Calculated properties

Calculations on a La3 O1 Sb1(310) slab (Pm-3m) with r²SCAN+rVV10 yield a WF of 2.78 eV. With anisotropic Eliashberg theory in r²SCAN, we obtain for the lanthanum platinum arsenide LaPt₈As₂ (C2/m) a T_c (anisotropic Eliashberg, r2SCAN) of 0.1 K. Calculations on the scandium mercury nitride Sc₂HgN (P6₃/mmc) with DFT (r2SCAN) yield a ρ of 7.58 g/cm^3, an E_hull (compound itself excluded from the hull) of 81 meV per atom, a cohesive energy per atom of 4.58 eV per atom and a N(E_F) of 0.67 per eV per atom. Calculations on the (010) surface of AlAsO3 (Pnma) with r²SCAN+rVV10 yield an ionisation energy of 5.25 eV. Calculations on the magnesium chromium oxide MgCrO₄ (Cmcm) with HSE06, on the structure from r²SCAN, of the electrons alone, at long wavelengths yield a HSE06 birefringence of 0.087 and a refractive index n (HSE06) of 1.828. With phonons alone in r²SCAN, at 300 K, we obtain for α-ThSi2-type LaSi2 (I41/amd) an electron MFP at 300 K (r²SCAN, incl. SOC correction if any) of 7.1 nm and an electron-phonon resistivity ρ_e-ph at T = 300 K of 22.61 uOhm cm. Experimentally, it has a resistivity of 236 μΩ cm (tetragonal). With DFT (r2SCAN), we obtain for PbTi2O6 (C2/m) a magnetic moment per atom of 0.00 μ_B/atom. With DFT (r2SCAN), we obtain for the Fe-Al compound Fe₅Al₆ (Immm) a formation energy from the elements of -0.20 eV per atom. With ensemble Monte Carlo (on r²SCAN's valleys corrected by HSE06), we obtain for chalcopyrite CuAlSe₂ (I-42d) a drop in electron drift velocity from its peak to its value at twice the peak field of 25 %, an electron peak velocity v_peak of 1.82 10⁷ cm/s, an E-field to attain 90% of max. electron velocity of 19 kV/cm, a longitudinal electron mobility (∥ E, Monte Carlo) of 1400 cm2/V·s, a field E_p at the maximum of the electron velocity-field characteristic of 26 kV/cm and a mean electron energy ⟨E⟩ (F = 100 kV/cm) of 0.583 eV. Calculations on ZnIn2GeN4 (I-42m) with r²SCAN, quasi-harmonic to first order yield a mean linear thermal expansion coefficient at 300 K from r2SCAN of 4.6 ppm/°C, a linear thermal expansivity α averaged from 300 K to 1000 K using the r2SCAN meta-GGA of 6.0 ppm/°C, a thermodynamic Gruneisen parameter γ_th at T = 300 K from the r2SCAN meta-GGA of 0.92 and a constant-volume thermal pressure coefficient at 300 K from the r2SCAN functional of 2.12 MPa/K. With hybrid DFT (HSE06), we obtain for the magnesium hafnium oxide MgHfO₃ (R3c) a formation energy from the elements of -3.27 eV per atom. With Meep, on r²SCAN+rVV10, we obtain for the yttrium nitride Y₃N₂ (R-3m) a polarization extinction ratio (PER) of the wire grid at 365 nm of 10.2 dB and a transmittance of the wire-grid polariser at a wavelength of 365 nm of 73 %. With r²SCAN, with independent particles, we obtain for W3Si4 (I4/mmm) a 365 nm k value of the film of 2.23 and a Re(ñ) of the film at 365 nm of 3.85. Calculations on an As1 Sc3 Te2(10-1) slab (C2/m) with DFT-PBEsol yield a WF of 3.56 eV. Calculations on tetragonal Fe2B (I4/mcm) with DFT (r2SCAN) yield a magnetic moment per atom of 1.55 μ_B/atom. Experimentally, it has a saturation moment per atom of 1.28 μB (Al2Cu type, bulk magnetic measurements). Calculations on Br1 Gd1 Mo1 O4 (P-1) with DFT (r2SCAN) yield an atomic volume of 18.1 Å³ per atom. With hybrid DFT (HSE06), we obtain for the cadmium gallium bismuth sulfide CdGa₄Bi₄S (R3m) a calculated bandgap energy of 0.00 eV. With DFT-PBEsol, we obtain for As1 Te1 (Fm-3m) a phonon-limited electrical resistivity at 300 K in the lowest-resistivity direction of 9.92 uOhm cm, a resistivity anisotropy ρ_max/ρ_min of 1.00, a phonon-limited electrical resistivity at 77 K from the Ziman formula of 1.97 uOhm cm, a temperature coefficient of resistivity (TCR) due to electron-phonon scattering at 300 K of 0.346 % per K, a Drude relaxation time at 300 K of 3.8 fs and a Drude plasma frequency ω_p from PBEsol of 11.47 eV. Calculations on Be1 Cu2 Ge1 Te4 (I-4) with r²SCANh yield a formation energy from the elements of -0.25 eV per atom. With rev-vdW-DF2, we obtain for 1T-ZrTe₂ an atomic volume of 29.8 Å³ per atom. Calculations on orthorhombic GeS (Pnma) with optB86b-vdW yield an atomic volume of 20.7 Å³ per atom. Experimentally, it has a volume of 20.48 Å³/atom (diffraction). With hybrid DFT (HSE06), we obtain for the silver zinc indium sulfide AgZn₃InS₅ (P1) a calculated direct band gap of 2.41 eV. With hybrid DFT (HSE06), we obtain for Hg3ZnTe4 (I-42m) a phonon MFP at 50% of cumulative κ_L at 300 K from the HSE06 Boltzmann transport equation of 63.1 nm, a relative contribution of four-phonon processes to the scattering of heat-carrying modes at 300 K, from the Boltzmann transport equation with HSE06 of 29.0 % and a HSE06 gain in phonon thermal conductivity at 300 K on removing isotope scattering of 0.2 %. With HSE06, on the structure from r²SCAN+U, of the electrons alone, at long wavelengths, we obtain for double perovskite Ba2NiMoO6 (Fm-3m) a refractive index anisotropy (Δn) of 0.000 and a refractive index of 2.207.